{"compound": "PtSeTe", "space_group": "P3m1, no. 156", "method": "DFT-PBEsol", "V/N [Å³/atom]": 22}
{"compound": "A15 Nb3Pb", "space_group": "Pm-3n", "system": "Sb substituting for Pb, 1 in 8", "method": "DFT-r2SCAN", "mean density of states in a window of roughly ±0.4 eV centred on EF [states/eV per atom]": 1.052}
{"compound": "MnNbP₂", "space_group": "P3̄m1, no. 164", "system": "(101̄0) slab, 5.6 Å slab", "method": "PET-OMat-S (machine-learned potential)", "surface formation energy [J m⁻²]": 1.4}
{"compound": "Sn4GeSi3", "space_group": "R3m", "system": "In substituting for Sn (site 1 of 4), under +1% of biaxial strain in the (0001) plane, 6.25% In", "method": "DFT-PBE", "mean density of states in a window of roughly ±0.4 eV centred on EF [states/eV per atom]": 0.201}
{"compound": "Sc₂O₃", "space_group": "R3̄c, no. 167", "system": "(0001) slab, 7.1 Å slab", "method": "SevenNet-l3i5 (machine-learned potential)", "surface formation energy [J m⁻²]": 1.2}
{"compound": "Ge₄H", "system": "2D form, chlorine replacing the outermost hydrogen", "method": "DFT-PBE", "electron affinity [eV]": 5.6}
{"compound": "SrSnS₃", "space_group": "Pnma, no. 62", "system": "(010) slab, 3.9 Å slab", "method": "MACE-MPA-0 (machine-learned potential)", "surface formation energy [J m⁻²]": 0.2}
{"compound": "ordered Ga₀.₅Al₀.₅N", "space_group": "P4/mmm, no. 123", "system": "(110) slab, 4.1 Å slab", "method": "DFT-PBEsol", "E_vac − E_VBM [eV]": 4.5}
{"compound": "BiF₅", "space_group": "I4/m, no. 87", "method": "PBE+D3(BJ)", "a-axis length [Å]": 6.573, "lattice parameter c [Å]": 4.338, "crystallographic density Dx [g/cm^3]": 5.386, "mean nearest-neighbour distance [Å]": 2.027, "average bond length from Bi to its 6 closest atoms [Å]": 2.055, "experimental value": "a = 6.581, c = 4.229 Å (diffraction), density = 5.55 g/cm³ (298 K)"}
{"compound": "BaSeS₃", "space_group": "P2₁/m, no. 11", "system": "(001) slab, 13.6 Å slab", "method": "PBE+D3(BJ)", "remark": "doubtful: it includes the strain energy of another functional's geometry", "surface formation energy [J m⁻²]": 0.4}
{"compound": "NbW₃S₂Se₆", "space_group": "P1, no. 1", "system": "neutral O in an interstitial position (Oᵢ), 24-site supercell", "method": "GFN1-xTB (tight binding)", "mean density of states in a window of roughly ±0.4 eV centred on EF [states/eV per atom]": 0.291}
{"compound": "InGaNAs", "space_group": "P3m1, no. 156", "system": "(112̄0) slab, 7.4 Å slab", "method": "DFT-PBE", "electron affinity [eV]": 4.4}
{"compound": "SiC", "space_group": "P6₃/mmc, no. 194", "system": "(101̄0) slab, 7.4 Å slab", "method": "DFT-PBEsol", "mean nearest-neighbour distance [Å]": 1.980, "slab thickness between the outermost nuclei [Å]": 6.356, "separation of the closest pair of atoms [Å]": 1.954}
{"compound": "ordered Ga₀.₂₅Al₀.₇₅N", "space_group": "P3m1, no. 156", "system": "neutral Ga on the Al site (Ga(Al)) (site 1 of 3), 32-site supercell", "method": "HSE06@PBE", "calculated largest gap near EF [eV]": 4.678, "calculated occupied-unoccupied gap [eV]": 4.678, "experimental value": "Ga0.25Al0.75N (alloy, wurtzite, P63mc): band gap = 5.25 eV (film, 300 K, deep-UV photoluminescence)"}
{"compound": "rock-salt SnTe", "space_group": "Fm-3m", "system": "Br substituting for Te, 1 in 16", "method": "DFT (LDA)", "remark": "doubtful: it includes the strain energy of another functional's geometry", "energy of substitution [eV]": -0.2}
{"compound": "ordered Sn₀.₅Ge₀.₅Se₂", "system": "2D form", "method": "PW91", "remark": "doubtful: the gap is so narrow that the bands may be inverted", "harmonic average of the effective mass of holes over crystal directions [mₑ]": 0.326}
{"compound": "ordered Ga₀.₅Al₀.₅Sb", "space_group": "P3m1, no. 156", "system": "(112̄0) slab, 6.6 Å slab", "method": "r²SCAN+rVV10", "remark": "doubtful: it includes the strain energy of another functional's geometry", "surface formation energy [J m⁻²]": 0.7}
{"compound": "ordered Mg₀.₅Cd₀.₂₅Zn₀.₂₅O", "space_group": "P4/mmm, no. 123", "system": "neutral Cd on the Zn site (Cd(Zn)), 32-site supercell", "method": "DFT-r2SCAN", "avg. 1NN radial relaxation around the defect (+ outward, − inward) [Å]": 0.108, "maximum host-atom displacement [Å]": 0.120}
{"compound": "In2CrO6", "space_group": "P-31m", "method": "PW91", "remark": "doubtful: it includes the strain energy of another functional's geometry", "E_f [eV atom⁻¹]": -1.3}
{"compound": "NaLaSn₂O₆", "space_group": "I4̄2m, no. 121", "method": "SevenNet-0 (machine-learned potential)", "E_f [eV atom⁻¹]": -2.1}
{"compound": "Cu₂SO₄", "space_group": "Fddd, no. 70", "method": "r²SCAN+D3(BJ)", "a-axis length [Å]": 4.317, "cell length b [Å]": 10.90, "lattice parameter c [Å]": 14.50, "crystallographic density Dx [g/cm^3]": 4.343, "mean nearest-neighbour distance [Å]": 1.600, "mean interlayer distance [Å]": 3.625, "experimental value": "a = 4.748 Å (diffraction, on the paper's own axes), density = 3.605 g/cm³"}
{"compound": "ordered MgGe₀.₅Si₀.₅N₂", "space_group": "Pc, no. 7", "method": "DFT-PBEsol", "a-axis length [Å]": 5.086, "cell length b [Å]": 5.387, "lattice parameter c [Å]": 8.275, "crystallographic density Dx [g/cm^3]": 3.806, "mean nearest-neighbour distance [Å]": 1.843, "β angle of the conventional unit cell [degrees]": 127.8}
{"compound": "ordered Sn₀.₅Ge₀.₅O₂", "space_group": "P2₁/c, no. 14", "system": "(001) slab, 9.9 Å slab", "method": "DFT-PBE", "electron affinity [eV]": 6.9}
{"compound": "PbSnSTe", "space_group": "R3m, no. 160", "system": "(112̄0) slab, 6.5 Å slab", "method": "SevenNet-l3i5 (machine-learned potential)", "surface formation energy [J m⁻²]": 0.3}